First-principles data

cubic Te2 W1 (Pa3̄)
functional: r²SCAN+rVV10
max. atomic moment: 1.66 μ_B
saturation magnetization: 0.31 T
abs((N_↑ − N_↓)/(N_↑ + N_↓)) at EF: 79 %
energy of the lowest non-ferromagnetic order relative to the ferromagnetic state: 56 meV per magnetic atom

monoclinic H2 Mn7 Ti6 (C2)
functional: r²SCAN
max. atomic moment: 2.98 μ_B

orthorhombic Ir1 Li1 O3 (Fddd)
functional: r²SCAN
remark: the magnetic order is undecided
max. atomic moment: 0.79 μ_B
saturation magnetization: 0.42 T
abs((N_↑ − N_↓)/(N_↑ + N_↓)) at EF: 79 %
energy of the lowest non-ferromagnetic order relative to the ferromagnetic state: 4 meV per magnetic atom

KPd3O6 (C2/m)
functional: HSE06+D3
max. atomic moment: 0.56 μ_B
saturation magnetization: 0.00 T
energy of the lowest non-ferromagnetic order relative to the ferromagnetic state: 0.0 meV per magnetic atom

rhombohedral Al1 Mn4 Mo2 Ti1 (R3̄m)
functional: r²SCAN
max. atomic moment: 1.24 μ_B
saturation magnetization: 0.00 T
abs((N_↑ − N_↓)/(N_↑ + N_↓)) at EF: 0.0 %
energy of the lowest non-ferromagnetic order relative to the ferromagnetic state: -21.9 meV per magnetic atom

monoclinic F7 Fe3 Hg2 O2 (C2/m)
functional: r²SCAN+U
max. atomic moment: 4.08 μ_B
saturation magnetization: 0.00 T
energy of the lowest non-ferromagnetic order relative to the ferromagnetic state: -138 meV per magnetic atom

monoclinic Mn2 O3 (C2/c)
functional: r²SCAN+rVV10
max. atomic moment: 3.21 μ_B
energy of the lowest non-ferromagnetic order relative to the ferromagnetic state: -66.6 meV per magnetic atom
experimental value: Mn2 O3 (Pbca): ordered moment = 4.2 μB (for Mn, 2 K, neutron powder diffraction)

orthorhombic C1 Mn1 N2 (Fdd2)
functional: HSE06
max. atomic moment: 4.07 μ_B
saturation magnetization: 0.00 T
energy of the lowest non-ferromagnetic order relative to the ferromagnetic state: -72 meV per magnetic atom

tetragonal Al4 Fe5 Mn1 (P4/m)
functional: GGA-PBEsol
max. atomic moment: 1.45 μ_B
saturation magnetization: 0.01 T
abs((N_↑ − N_↓)/(N_↑ + N_↓)) at EF: 56 %
energy of the lowest non-ferromagnetic order relative to the ferromagnetic state: -8 meV per magnetic atom

triclinic Mo1 O4 Ta1 (P1̄)
functional: r²SCAN
max. atomic moment: 1.13 μ_B
saturation magnetization: 0.00 T
energy of the lowest non-ferromagnetic order relative to the ferromagnetic state: -127 meV per magnetic atom

orthorhombic Cu1 I1 Mn1 Te1 (I2₁2₁2₁)
functional: r²SCAN
max. atomic moment: 4.33 μ_B
saturation magnetization: 0.00 T
energy of the lowest non-ferromagnetic order relative to the ferromagnetic state: -57 meV per magnetic atom

trigonal Co3 H1 Re5 (P3m1)
functional: r²SCAN
max. atomic moment: 1.15 μ_B
saturation magnetization: 0.00 T
abs((N_↑ − N_↓)/(N_↑ + N_↓)) at EF: 0.0 %
energy of the lowest non-ferromagnetic order relative to the ferromagnetic state: -3 meV per magnetic atom

tetragonal Fe2 S4 Sr1 (I422)
functional: r²SCAN
max. atomic moment: 3.30 μ_B
saturation magnetization: 0.00 T

LiMnVO5 (R3)
functional: r²SCAN+U
remark: the magnetic order is undecided
max. atomic moment: 2.63 μ_B
saturation magnetization: 0.37 T
energy of the lowest non-ferromagnetic order relative to the ferromagnetic state: -0.1 meV per magnetic atom

monoclinic I1 Mn1 Sb1 Se2 (C2/m)
functional: GGA-PBE
max. atomic moment: 4.28 μ_B
saturation magnetization: 0.00 T
energy of the lowest non-ferromagnetic order relative to the ferromagnetic state: -46 meV per magnetic atom

TiB4F3 (P4/mmm)
functional: GGA-PBE
max. atomic moment: 1.01 μ_B
saturation magnetization: 0.17 T
abs((N_↑ − N_↓)/(N_↑ + N_↓)) at EF: 50 %
energy of the lowest non-ferromagnetic order relative to the ferromagnetic state: 0.0 meV per magnetic atom